DFT results

Formula, Symmetry, Functional, Volume [Å³ per atom], lab value
potassium tetrasilicate, "P63/m, no. 176", vdW-DF-cx, 12.1, volume = 12.00 Å³/atom (diffraction)
B2 MgAg, -, HSEsol, 17.8, volume = 17.64 Å³/atom (diffraction)
chromium germanium carbide MAX phase, "P63/mmc, no. 194", r2SCANh, 12.2, -
B1 gadolinium monoarsenide, -, r2SCAN+rVV10, 25.2, volume = 25.08 Å³/atom (diffraction)
Ba2BiFeS5, Pnma, r2SCAN+rVV10, 26.4, "volume = 26.52 Å³/atom (293 K, diffraction)"
CsCl-type ZrIr, -, "PET-OMATPES (a learned potential that was trained on r2SCAN), at its own relaxed structure and not DFT's", 17.9, volume = 18.26 Å³/atom (diffraction)
LiFePO4, Pnma, LAK, 10.5, "volume = 10.40 Å³/atom (293 K, diffraction)"
rubidium cobalt trifluoride, "Pm-3m, no. 221", revPBE+D3, 14.7, -